When Nb2CoNiSi2 (space group R-3m) is calculated with vdW-DF-cx (remark: doubtful), the DOS within ~0.2 eV of EF is 0.508 states/eV per atom.

When α-TeO2 (-1.2% [110] uniaxial strain) is calculated with PBEsol, the lowest optical phonon frequency at Γ (imaginary shown as negative) is 62.32 cm^-1, the mean high-frequency relative permittivity is 6.192 and the mean long-wavelength refractive index is 2.488. In experiments on unstrained TeO2 (P41212), the refractive index is 2.35. In experiments on unstrained TeO2 (alpha, tetragonal paratellurite, P41212), the electronic permittivity is 5.38 (single crystal, along c, 300 K, FT-IR reflectance).

When CdHgTe2 (space group P3m1) (+1.5% biaxial strain in the (0001) plane, other dimensions held) is calculated with PET-MAD-S 1.6+D3(BJ) (machine-learned potential), the ΔE vs. the undeformed cell is 4.480 meV per atom and the avg. in-plane stress (+ = tension) is 1.328 GPa.

We ran LDA on antifluorite Mg2Pb and found that its average volume per atom is 25.6 Å³ per atom. In experiments on it, the volume is 26.62 Å³/atom (diffraction).

When Ba2Mn2Sb3Bi (space group Immm) (+3% biaxial strain in the (001) plane, other dimensions held) is calculated with PBE, the max. atomic spin moment ms is 3.867 Bohr magnetons, the ΔE vs. the undeformed cell is 15.35 meV per atom and the avg. in-plane stress (+ = tension) is 2.500 GPa.

We ran PBE on TiSi2O6 (space group C222) and found that its calculated band gap Eg is 4.04 eV.

When BaCaRu2O6 (space group Imm2) (with the lattice vectors of BaSrRu2O6) is calculated with PBE, the DOS within ~0.2 eV of EF is 0.379 states/eV per atom, the DOS spin polarization near EF is -65.26 % and the max. atomic spin moment ms is 1.378 Bohr magnetons.

We ran GFN1-xTB (tight binding) on Mo6PbS8 (space group R-3) (+2.4% biaxial strain in the (0001) plane) and found that its DOS within ~0.4 eV of EF is 0.643 states/eV per atom, its ΔE vs. the undeformed cell is 10.30 meV per atom and its avg. in-plane stress (+ = tension) is 3.129 GPa.

We ran LDA on ordered PbSn0.5Ge0.5 (space group P-4m2) (-1% [110] uniaxial strain) and found that its calculated band gap Eg is 0.00 eV.

We ran PBE on hcp Au (space group P63/mmc) (-1.6% biaxial strain in the (11-20) plane) and found that its average volume per atom is 17.9 Å³ per atom. Measurements on unstrained Au (P63/mmc) find a volume of 17.77 Å³/atom (diffraction).

We ran LDA on In2GaN3 (space group P-3m1) ((10-10) plane strained biaxially by +2.25%, remaining dimensions unchanged) and found that its calculated Eg (direct) is 0.438 eV.

When K4TiCO6 (space group C2) is calculated with B3LYP, the calculated Eg (direct) is 5.670 eV.

We ran SevenNet-l3i5 (machine-learned potential) on CsLaSn2O6 (space group I-42m) and found that its lowest optical phonon frequency at Γ (imaginary shown as negative) is -115.5 cm^-1.

When ordered Cd0.5Hg0.5Se (space group P3m1) is calculated with HSE06, the calculated band gap Eg is 0.64 eV.

We ran PBEsol on SrMnTiSe4 (space group Imma) (biaxial ε∥ = +1.5%, (001) plane) and found that its DOS within ~0.4 eV of EF is 0.279 states/eV per atom, its DOS spin polarization near EF is 54.19 %, its max. atomic spin moment ms is 4.077 Bohr magnetons, its ΔE vs. the undeformed cell is 2.444 meV per atom and its avg. in-plane stress (+ = tension) is 1.052 GPa.

We ran rVV10+U on Mn2OSe (space group P-4m2) (biaxial ε∥ = +1%, (001) plane) and found that its calculated Eg (direct) is 1.335 eV.

We ran r2SCAN on CdMg5Te6 (space group C2) (+2% [010] uniaxial strain) and found that its average electron effective mass is 0.35 m0.

When perovskite SrVO3 (non-spin-polarized) is calculated with r2SCAN, the average volume per atom is 11.3 Å³ per atom. As measured, SrVO3 (Pm-3m) has a volume of 11.32 Å³/atom (diffraction).

When NbSi4C5 (space group I-4m2) is calculated with PET-OMat-S (machine-learned potential), the incompressibility is 197 GPa.

We ran rev-vdW-DF2 on Si7C6Ge (space group R3m) (at 6 GPa) and found that its relative change in volume ΔV/V0 is -6.337 %.

When SnZrTi2O8 (space group Pmm2) is calculated with SevenNet-0 (machine-learned potential), the E_f is -2.66 eV per atom.

We ran PBEsol on ordered Ge0.1Si0.9 (space group I-4) ((001) plane strained biaxially by -2.4%, remaining dimensions unchanged) and found that its average distance from each atom to its closest neighbor is 2.318 Å, its minimum first-shell distance around Si is 2.314 Å and its distance from Si to its farthest first-shell neighbor is 2.357 Å.

We ran PBEsol on RbYS2 (space group R-3m) and found that its G_Hill is 28.79 GPa, its VRH Young's modulus is 71.59 GPa, its C11 is 90.15 GPa, its C12 is 24.85 GPa and its C13 is 26.37 GPa.

We ran PBE on B2 RhAl (space group Pm-3m) and found that its incompressibility is 196 GPa.

When YNiAl (space group P-62m) is calculated with LAK, the calculated band gap Eg is 0.00 eV.

When HfTaMoC3 (space group C2/c) is calculated with PET-MAD-S 1.6 (machine-learned potential), the E_f is -0.62 eV per atom.

When PtRu3GeSi3 (space group Pm) is calculated with PBEsol, the DOS within ~0.2 eV of EF is 0.470 states/eV per atom.

We ran SevenNet-l3i5 (machine-learned potential) on Li4VH4 (space group I4/m) (remark: not the ground state; doubtful: it relaxed to a cell whose proportions differ from the given one's by over 8%) and found that its average volume per atom is 8.3 Å³ per atom.

We ran HSE06@PBE on KAlO2 (space group Fd-3m) and found that its calculated band gap Eg is 4.61 eV.

When Pb4Zr2Sb2O13 (space group Imm2) (at 3 GPa) is calculated with PBE (remark: doubtful), the directional harmonic mean hole mass ⟨1/mh*⟩⁻¹ is 0.913 m0.

When Li2ZrMoO6 (space group R3) is calculated with PBE0@PBE, the calculated Eg (direct) is 5.303 eV.

We ran PBE+D3(BJ) on ordered Ge0.5Sn0.5O (space group P21/m) (pressurized to 9 GPa) and found that its average volume per atom is 13.7 Å³ per atom.